Simulation summary

Cu2HgGeSe2S2 in Fmm2 by DFT (r2SCAN) -> single-crystal elastic constant C11 107 GPa, single-crystal elastic constant C12 35.3 GPa, single-crystal elastic constant C13 58.7 GPa, single-crystal elastic constant C22 124 GPa, single-crystal elastic constant C23 56.6 GPa, single-crystal elastic constant C33 87.1 GPa
LiCa3Si2N5 in C2/c by r2SCAN with spin–orbit coupling -> r2SCAN+SOC band gap 2.86 eV
Mg4Ni in I4/m by DFT (r2SCAN) -> unscreened Drude plasma frequency ħω_p 5.19 eV, smallest principal Drude plasma energy ħω_p 4.95 eV, lowest plasmon excitation energy 11.71 eV, −Re(ε)/Im(ε) at a wavelength of 633 nm 0.31, total solar absorptance of an opaque surface 27 %, luminous transmittance T_lum for a 10 nm thin film 14 %
CoPdSn4 in P4/mmm by DFT (r2SCAN) -> ΔHf -0.1 eV atom⁻¹
In2(CN2)3 in R-3c by hybrid DFT (HSE06) -> calculated minimum vertical gap between the valence and conduction bands 3.37 eV, calculated Eg^SOC 3.37 eV
Mo2TeSe3 in P3m1 by hybrid DFT (HSE06) -> calculated energy gap 1.1 eV; vs observed: Mo2TeSe3 (alloy, P63/mmc): optical gap = 1.42 eV (1 layer, photoluminescence peak)
HfZrBi in P4/nmm by DFT (r2SCAN) -> average volume per atom 23 Å³/atom
C34H28O2 in P-1 by r2SCAN with spin–orbit coupling -> valence-band spin-splitting energy 0.00 meV, spin-splitting parameter α of the valence band 0.00 eV Å, spin splitting ΔCB 0.00 meV, spin-splitting strength α in the conduction band 0.00 eV Å
GaAlO2 in R-3m by DFT (r2SCAN) -> bulk/shear modulus ratio 1.33, P-wave velocity VP 8.27 km/s, transverse wave speed cT 5.07 km/s, mean acoustic wave velocity 5.60 km/s, Debye temp. 766 K, minimum lattice thermal conductivity 2.2 W/(m·K)
C15H10F3NO2 in P2_1 by r2SCAN+rVV10 -> dNN(C–H) 1.08 angstrom, dNN(C–O) 1.23 angstrom, dNN(C–F) 1.35 angstrom, shortest C–C distance 1.38 angstrom, dNN(O–N) 1.38 angstrom, dNN(C–N) 1.39 angstrom
Ca5MgCu in P4/mmm by DFT (r2SCAN) -> average volume per atom 34 Å³/atom
Y3Te2S in I4/mmm by r2SCAN+rVV10 -> real dielectric function ε1(633 nm) -2.6, imaginary part of the dielectric function at 633 nm 6.6
C16H14CuIN2S3 in P-1 by r2SCAN+rVV10 -> dE_g/dP -39.8 meV/GPa, calculated band gap volume deformation potential 0.39 eV, calculated aV (lowest direct gap) 0.30 eV, bulk modulus 9.8 GPa
perovskite scandium chromite by r2SCAN+U -> absolute value of eQV_zz/h at the chromium nucleus 7.03 MHz, maximum chromium nuclear quadrupole resonance (NQR) frequency 3.79 MHz
Ti4C3P in R-3m by DFT (r2SCAN) -> dNN(Ti–C) 2.11 angstrom, dNN(Ti–P) 2.51 angstrom
Cs2WSCl5 in I4mm by r2SCAN+U+rVV10 -> m*_DOS (electrons) 4.9 m_0, effective conduction band density of states (300 K) 2.8e+20 cm⁻³, energy offset of the next same-spin conduction band 0.04 eV, hole effective mass 12 m_0, mdh* 7.1 m_0, effective valence band density of states (300 K) 4.7e+20 cm⁻³